Calculated properties

DFT (r2SCAN) gives hexagonal MoAs (molybdenum arsenide) (P-6m2) (-3% [0001] uniaxial strain) a lattice constant a of 3.387 Å, a lattice constant c of 3.223 Å, a density of 8.860 g/cm³, a mean distance to the nearest neighbour of 2.534 Å, a shortest distance from As to its first shell of neighbours of 2.534 Å and a longest distance from As to its first shell of neighbours of 2.534 Å.
DFT (r2SCAN) gives rhombohedral Mg1 Se1 Te1 Zn1 (R3m) a lattice constant a of 4.279 Å, a lattice constant c of 20.91 Å, a density of 4.451 g/cm³ and a mean distance to the nearest neighbour of 2.539 Å.
DFT-PBEsol predicts that Y2FeZnC (P4/mmm) has a lattice constant a of 4.898 Å, a lattice constant c of 3.622 Å, a density of 5.944 g/cm³, a mean distance to the nearest neighbour of 2.313 Å and a mean distance from Fe to its 2 nearest neighbours of 1.811 Å.
HSE06+D3 gives NiO2 (P63mc) (+0.75% biaxial strain in the (0001) plane) a lattice constant a of 2.781 Å, a density of 4.950 g/cm³, a mean distance to the nearest neighbour of 1.852 Å, a shortest distance from Ni to its first shell of neighbours of 1.852 Å, a longest distance from Ni to its first shell of neighbours of 1.852 Å and a strain normal to the (0001) plane of -0.569 %.
DFT (r2SCAN) predicts that tetragonal Nb-Mo compound Nb5Mo (P4/mmm) has a lattice constant a of 3.259 Å, a lattice constant c of 9.910 Å, a density of 8.841 g/cm³ and a mean distance to the nearest neighbour of 2.814 Å.
hybrid DFT (HSE06) gives BiGaO3 (Cm) (+2% biaxial strain in the (001) plane) a lattice constant a of 5.369 Å, a lattice constant b of 5.336 Å, a lattice constant c of 4.715 Å, a density of 8.049 g/cm³, a mean distance to the nearest neighbour of 1.949 Å and a shortest distance from Ga to its first shell of neighbours of 1.825 Å.
DFT (r2SCAN) gives Ca2YZn3 (P4/mmm) a lattice constant a of 3.609 Å, a lattice constant c of 10.93 Å, a density of 4.259 g/cm³ and a mean distance to the nearest neighbour of 3.108 Å.
DFT (r2SCAN) predicts that orthorhombic ordered W0.75Mo0.25Ta2 (Immm) has a lattice constant a of 4.597 Å, a lattice constant b of 6.513 Å, a lattice constant c of 13.76 Å, a density of 16.89 g/cm³, a mean distance to the nearest neighbour of 2.793 Å and a shortest distance from W to its first shell of neighbours of 2.798 Å.
DFT (r2SCAN) gives rhombohedral Ru-Pt compound Ru2Pt3 (R-3m) a lattice constant a of 2.724 Å, a lattice constant c of 34.07 Å, a density of 17.91 g/cm³, a mean distance to the nearest neighbour of 2.666 Å, a shortest distance from Pt to its first shell of neighbours of 2.724 Å and a longest distance from Pt to its first shell of neighbours of 2.855 Å.
DFT (r2SCAN) gives trigonal CaMg2N2 (calcium magnesium nitride) (P-3m1) (-0.75% [0001] uniaxial strain) a lattice constant a of 3.535 Å, a lattice constant c of 6.012 Å, a density of 2.978 g/cm³, a mean distance to the nearest neighbour of 2.212 Å, a shortest distance from N to its first shell of neighbours of 2.116 Å and a longest distance from N to its first shell of neighbours of 2.236 Å. In experiments on unstrained CaMg2N2 (P-3m1), a = 3.54, c = 6.091 Å.
r2SCAN+D3(BJ) gives trigonal S4 Te2 Zr3 (P3m1) (-1% (0001) biaxial strain) a lattice constant a of 3.725 Å, a lattice constant c of 18.69 Å, a density of 4.858 g/cm³, a mean distance to the nearest neighbour of 2.629 Å, a shortest distance from Te to its first shell of neighbours of 2.897 Å and a longest distance from Te to its first shell of neighbours of 2.899 Å.
r2SCAN+rVV10 predicts that hexagonal MoTe2 has a lattice constant a of 3.542 Å, a lattice constant c of 14.18 Å, a density of 7.568 g/cm³, a mean distance to the nearest neighbour of 2.721 Å, a shortest distance from Te to its first shell of neighbours of 2.721 Å and a longest distance from Te to its first shell of neighbours of 2.721 Å. Experimentally, MoTe2 (P63/mmc) has a = 3.519, c = 13.964 Å (2H, slightly Te-deficient, MoTe2-x with x 0.01 to 0.1) and a density of 7.8 g/cm³ (2H (α)).